Computed values

With GGA-PBEsol, we obtain for GaAl6Sb7 (I-4m2) (-0.5% biaxial strain in the (001) plane) a volume of 29.1 Å³/atom. With rigid-ion Morse (force field), we obtain for Ge1 O6 Si2 (C222) (biaxial ε$_∥$ = +1%, (100) plane) a volume of 15.0 Å³/atom. With GGA-PBE, we obtain for Ag$_2$Cu$_3$NiSi$_2$ (silver copper nickel silicide) (R3m) (at 3 GPa) a volume of 13.3 Å³/atom. With MACE-MPA-0 (machine-learned potential), we obtain for intermetallic Co$_7$PtPd$_6$ (P4/mmm) a volume of 13.4 Å³/atom. With PET-MAD-S 1.6 (machine-learned potential), we obtain for chalcopyrite CuGaTe$_2$ (I$\bar{4}$2d) a volume of 27.4 Å³/atom. With GGA-PBEsol, we obtain for ordered Si$_{0.5}$Ge$_{0.5}$ (Ama2) (uniaxial [100] strain of +1.6%) a volume of 21.6 Å³/atom. Calculations on InBN2 (P-6m2) with vdW-DF-cx yield a volume of 14.2 Å³/atom. Calculations on L11 PtAg (R-3m) with EAM (force field) yield a volume of 15.3 Å³/atom. Experimentally, unstrained Ni3Fe (Pm-3m) has a volume of 11.14 Å³/atom (diffraction). With EAM (force field), we obtain for intermetallic Ni$_3$Fe (R$\bar{3}$m) (biaxial ε$_∥$ = -2%, (0001) plane) a volume of 10.7 Å³/atom. Experimentally, unstrained TiO2 (P42/mnm) has a volume of 10.39 Å³/atom (300 K, diffraction). With GGA-PBE, we obtain for TiO$_2$ (titanium oxide) (Fd$\bar{3}$m) (biaxial ε$_∥$ = +3%, (001) plane) a volume of 25.0 Å³/atom. With PET-OMat-S (machine-learned potential), we obtain for ordered Ta$_{0.5}$Nb$_{0.5}$P (Pc) (Pc-ordered, unlike-pair fraction 38%) a volume of 16.0 Å³/atom. When unstrained MoN (P63mc) is measured, the volume is 10.01 Å³/atom (diffraction). Calculations on NiAs-type MoN (P63/mmc) (-3% uniaxial strain along [1-100]) with PET-OMAD-S (machine-learned potential) yield a volume of 9.6 Å³/atom.